Simulation summary

| Formula | Symmetry | Case | Theory | Remark | Result | expt. |
|---|---|---|---|---|---|---|
| CuTiB | P-3m1 | - | mBEEF | - | D(E) averaged from about 0.2 eV below to about 0.2 eV above EF 0.429 states/eV per atom | - |
| AuYOS | R-3m | - | DFT-LDA | - | D(E) averaged from about 0.2 eV below to about 0.2 eV above EF 0.204 states/eV per atom | - |
| Al4Rh3Ru | P4/mmm | - | DFT (PBEsol) | - | D(E) averaged from about 0.2 eV below to about 0.2 eV above EF 0.217 states/eV per atom; Hill-averaged shear modulus GH 120.6 GPa; E_Hill 304.7 GPa; elastic stiffness constant C11 369.1 GPa; elastic stiffness constant C12 137.7 GPa; elastic stiffness constant C13 135.1 GPa | - |
| HfPdCuIn | F-43m | - | HSE06 hybrid DFT | - | D(E) averaged from about 0.2 eV below to about 0.2 eV above EF 0.256 states/eV per atom; Fermi velocity averaged over the Fermi surface 6.832 10⁵ m/s | - |
| AlCuTi | P4/nmm | - | r2SCAN-L | - | D(E) averaged from about 0.2 eV below to about 0.2 eV above EF 0.640 states/eV per atom | - |
| Ti3S2Se4 | P-3m1 | - | HSE12s | - | D(E) averaged from about 0.2 eV below to about 0.2 eV above EF 0.126 states/eV per atom | - |
| Zn2LaCu | F-43m | - | rMGGAC | - | D(E) averaged from about 0.2 eV below to about 0.2 eV above EF 0.399 states/eV per atom; Fermi velocity averaged over the Fermi surface 4.903 10⁵ m/s | - |
| GaTa2C MAX phase | - | - | DFT (PBEsol) | - | D(E) averaged from about 0.2 eV below to about 0.2 eV above EF 0.379 states/eV per atom; energy relative to the R3m phase 0.57 meV per atom | - |
| β-MoGe2 | I4/mmm | -0.8% [001] uniaxial strain | DFT (PBEsol) | - | D(E) averaged from about 0.2 eV below to about 0.2 eV above EF 0.212 states/eV per atom; Fermi velocity averaged over the Fermi surface 4.038 10⁵ m/s; strain-induced change in total energy 0.979 meV per atom; uniaxial stress (+ tensile, − compressive) -2.719 GPa | - |
| TaHfSi | P4/nmm | - | SCAN | - | D(E) averaged from about 0.2 eV below to about 0.2 eV above EF 0.387 states/eV per atom | - |
| Ni2CuIn | I-4m2 | - | HSE06 hybrid DFT | - | D(E) averaged from about 0.2 eV below to about 0.2 eV above EF 0.367 states/eV per atom; Fermi velocity averaged over the Fermi surface 7.950 10⁵ m/s | - |
| CuPt5Ag2 | I4/mmm | - | rVV10 | doubtful: the k-mesh, or the interpolation on it, may be too coarse | D(E) averaged from about 0.2 eV below to about 0.2 eV above EF 0.783 states/eV per atom | - |
| PdZr2Si2 | P4/mbm | - | mBEEF | - | D(E) averaged from about 0.2 eV below to about 0.2 eV above EF 0.381 states/eV per atom | - |
| AuPd3Ca2 | R-3m | - | r2SCAN meta-GGA | - | D(E) averaged from about 0.2 eV below to about 0.2 eV above EF 0.400 states/eV per atom; ħω_p (directional average) 4.258 eV; Drude plasma frequency for light polarized in the basal plane 3.890 eV; Drude ħω_p (c-axis component) 4.912 eV; ⟨ρλ⟩ (orientational average) 17.42 10⁻¹⁶ Ω m²; ρ0λ within the basal plane 20.11 10⁻¹⁶ Ω m² | - |
| Ni3Co | I4/mmm | - | r2SCAN meta-GGA | - | D(E) averaged from about 0.2 eV below to about 0.2 eV above EF 1.143 states/eV per atom; Fermi velocity averaged over the Fermi surface 2.798 10⁵ m/s; spin polarisation of the electronic states near the Fermi level -76.75 %; largest local magnetic moment (spin contribution) 1.962 μ_B | Ni3Co (alloy, Fm-3m): ordered moment 1.9 μB (for Co, neutron diffuse scattering) |
| MoNb3W4 | Cm | +1.5% biaxial strain parallel to (001) | rev-vdW-DF2 | - | D(E) averaged from about 0.2 eV below to about 0.2 eV above EF 0.497 states/eV per atom | - |
| Ba2CaAu | P4/mmm | - | r2SCAN+SOC | - | D(E) averaged from about 0.2 eV below to about 0.2 eV above EF 1.018 states/eV per atom; Fermi velocity averaged over the Fermi surface 3.105 10⁵ m/s | - |
| Bi2ZrCa | R-3m | - | r2SCAN meta-GGA | - | D(E) averaged from about 0.2 eV below to about 0.2 eV above EF 0.219 states/eV per atom; Fermi velocity averaged over the Fermi surface 5.539 10⁵ m/s | - |
| TiAg3 | P63/mmc | -1% biaxial strain in the (0001) plane | optB88-vdW | - | D(E) averaged from about 0.2 eV below to about 0.2 eV above EF 1.041 states/eV per atom; spin polarisation of the electronic states near the Fermi level 26.98 %; largest local magnetic moment (spin contribution) 0.767 μ_B | - |
| NiAuHf2 | Amm2 | - | MS0 | - | D(E) averaged from about 0.2 eV below to about 0.2 eV above EF 0.825 states/eV per atom; Fermi velocity averaged over the Fermi surface 2.797 10⁵ m/s | - |
| Hf3SnCGe3 | P3m1 | with the lattice vectors of SnPb3CGe3 | DFT-LDA | - | D(E) averaged from about 0.2 eV below to about 0.2 eV above EF 0.243 states/eV per atom | - |
| In2Pd | I4/mcm | - | DFT-LDA | doubtful | D(E) averaged from about 0.2 eV below to about 0.2 eV above EF 0.380 states/eV per atom | - |
| Al2CoSi | P63/mmc | - | rMS-RPBEl | - | D(E) averaged from about 0.2 eV below to about 0.2 eV above EF 0.385 states/eV per atom | - |
| RhRuP | F-43m | - | MS0 | - | D(E) averaged from about 0.2 eV below to about 0.2 eV above EF 0.906 states/eV per atom; Fermi velocity averaged over the Fermi surface 4.974 10⁵ m/s | - |